Simulation summary

WSiO₄ (space group F4̄3m) by DFT (PBE) -> atomic volume 23 Å3/atom
Y2Re4SnGeC2 (space group Amm2) by WC -> DOS within ~0.2 eV of E_F 0.642 states/eV per atom
RbBr (space group Pm-3m), +2% biaxial strain in the (001) plane, other dimensions held by PET-OMat-S+D3(BJ) (machine-learned potential) -> E_strain 3.545 meV atom⁻¹, mean in-plane stress σ_∥ (positive = tensile) 0.782 GPa
RuBiFe2O6 (space group R3), at 3 GPa by LAK -> calculated bandgap 0.0 eV
CdZnBr₂I₂ (space group Pmm2) by PBE+D3(BJ)+SOC -> enthalpy of formation -1.0 eV/atom
MnFe2Pt4Ni5 (space group Pmm2) by r2SCAN meta-GGA -> DOS within ~0.4 eV of E_F 0.521 states/eV per atom, spin polarisation of the electronic states near the Fermi level -39.70 %, highest spin moment of any atom 3.655 μB
Eu₄OI₆ (space group P6₃mc) by PBE+U -> highest spin moment of any atom 6.740 μB
mercury aluminum selenide HgAl₂Se₄ (space group Fd3̄m) by PET-OMAD-S (machine-learned potential) -> atomic volume 23 Å3/atom [measured: HgAl2Se4 (I-4): volume 24.99 Å³/atom (diffraction)]
Na₃BN₂ (space group P2₁/c) by r2SCAN meta-GGA -> electron effective mass 0.46 m_e
In₄Te₂SeS, sheet by r2SCAN meta-GGA -> calculated bandgap 1.4 eV
HfZrTa2O8 (space group Pm), -1.5% uniaxial strain along [100] by r2SCAN meta-GGA -> maximum first-shell bond length around hafnium 2.213 Å, mean lateral strain ε_lat 0.534 %
Au3In4Sn2 (space group P-3m1), +2.25% uniaxial strain along [0001], other dimensions held by DFT (PBEsol) -> DOS within ~0.2 eV of E_F 0.371 states/eV per atom, E_strain 4.126 meV atom⁻¹, σ (uniaxial, tension positive) 2.378 GPa
MgCdZnO3 (space group P3m1) by MACE-MPA-0+D3(BJ) (machine-learned potential) (remark: without LO-TO splitting) -> ω_max(Γ) 587 cm⁻¹
Re₂Te₃S, sheet, cell parameters taken from W₂Te₃S by DFT (PBEsol) -> DOS within ~0.2 eV of E_F 0.383 states/eV per atom
Nb₂CSi (space group Pmmn), P = 3 GPa by DFT (PBE) -> atomic volume 14 Å3/atom
intermetallic Cr₃Fe₃Ir₂ (space group P6̄m2) by r2SCAN+rVV10 -> DOS within ~0.2 eV of E_F 0.975 states/eV per atom
gadolinium yttrium germanide GdYGe₂ (space group Amm2), biaxially strained by +0.5% in the (100) plane by DFT (PBEsol) -> net spin moment 1.8 μB/atom
magnesium actinium mercury germanide MgAc₄HgGe₂ (space group R3̄m) by r2SCAN meta-GGA -> DOS within ~0.2 eV of E_F 0.863 states/eV per atom
YInSi₂O₇ (space group C2) by DFT (PBE) -> D_calc 4.372 g/cm3, ⟨d_NN⟩ 1.747 Å, a 6.820 Å, b-axis lattice constant 8.885 Å, cell length c 4.763 Å, lattice angle β of the conventional cell 101.8 °
hafnium zirconium nitride HfZr₃N₄ (space group Cmmm), biaxially strained by +1.6% in the (010) plane by DFT (PBE) -> atomic volume 12 Å3/atom
silver copper mercury iodide AgCuHgI₄ (space group P222) by DFT (PBE) -> enthalpy of formation -0.4 eV/atom
GeSi₅C₆ (space group P3m1), cell parameters taken from SnSi₅C₆ by GFN1-xTB (tight binding) -> calculated bandgap 2.3 eV
strontium aluminum niobium oxide SrAl₂NbO₆ (space group I4̄2m) by SevenNet-l3i5 (machine-learned potential) -> enthalpy of formation -2.6 eV/atom
TaSbS₅ (space group I4mm) by r2SCAN meta-GGA -> DOS within ~0.2 eV of E_F 0.437 states/eV per atom